Compound & Space group & System & Method & Remark & Result & experimental value \\
\hline
Au8Sb & - & (110) film, about 13 Å thick & PBEsol & - & unit-cell parameter a 4.086 Å; lattice parameter b 12.52 Å; nearest-neighbor distance averaged over all atoms 2.860 Å; separation of the outermost nuclei along the surface normal 10.48 Å & - \\
Ba$_3$Sr(001) surface & Cmcm, no. 63 & d$_{slab}$ = 13.7 Å & r2SCAN & - & surface formation energy 0.35 J/m^2 & - \\
Ru$_3$Pt$_2$Ni(11-20) surface & P3m1, no. 156 & d$_{slab}$ = 8.1 Å & SevenNet-l3i5 (machine-learned potential) & - & surface formation energy 1.93 J/m^2 & - \\
ScInS2 & - & (11-20) film, about 7 Å thick (on the ordered crystal's own axes), with O for the outermost S & PBEsol & - & ionization energy 4.51 eV & - \\
Cr$_2$GaC MAX phase & - & rhenium-on-chromium substitution (Re$_\text{Cr}$), 1-in-16 replacement & PBEsol & doubtful: the cells may be in different spin or electronic states, so their differences needn't come from the stated change & ΔE$_{sub}$ 0.82 eV & - \\
In3GaBi4 & P-43m & Zn substituting for Ga, 1 in 4 & PET-MAD-S 1.6 (machine-learned potential) & - & ΔE$_{sub}$ 0.00 eV & - \\
Sn4S5 & I4/m & - & r2SCAN & without LO-TO splitting & highest optical phonon frequency at Γ 205 cm^-1 & - \\
RbLi₂BiCl₆ & R3̄ & Pb_Bi, sublattice concentration 1/4 & r²SCAN+rVV10 & doubtful: it includes the strain energy of another functional's geometry & ΔE$_{sub}$ 0.88 eV & - \\
BaCu$_2$Si(11-20) surface & P6$_3$/mmc, no. 194 & d$_{slab}$ = 10.3 Å & SG4 & - & calculated band gap 0.00 eV & - \\
Mg4In5Ga & - & (001) film, about 14 Å thick (on the ordered crystal's own axes), with Pb for the outermost In & HSE06 & - & work function Φ 3.81 eV & - \\
BaSe$_3$ & Cmcm, no. 63 & - & HSE06 & - & calculated band gap 1.16 eV & BaSe3 (P-421m): band gap = 1.6 eV (powder, optical absorption edge) \\
Cd3ZnS2Te2 & Pm & I substituting for S (next to 4 Cd), 1 in 8 & HSE06 & - & calculated largest energy gap near the Fermi level 1.268 eV; calculated E$_{LUMO}$ − E$_{HOMO}$ 0.000 eV & - \\
Ti2V2CN3 & R-3m & (11-20) surface, 5.9 Å film & r2SCAN & - & surface formation energy 2.69 J/m^2 & - \\
Cd$_2$GeAs$_4$ & Pnma, no. 62 & gallium-on-germanium substitution (Ga$_\text{Ge}$), 1-in-4 replacement & r2SCAN & - & unit-cell parameter a 7.238 Å; lattice parameter b 7.497 Å; unit cell dimension c 12.76 Å; average of the 4 shortest interatomic distances from the doping site 2.459 Å; relative change in volume per atom -0.308 % & - \\
Ba$_3$Ca$_3$As$_4$P$_2$ & R32, no. 155 & - & MACE-MPA-0 (machine-learned potential) & - & bulk elastic modulus 37 GPa & - \\
InMn$_2$GaO$_6$ & R3, no. 146 & silicon-on-gallium substitution (Si$_\text{Ga}$), 1-in-4 replacement & r2SCAN & - & net spin magnetization integrated over the cell 33 μB; maximum site-projected spin moment 4.225 μB & - \\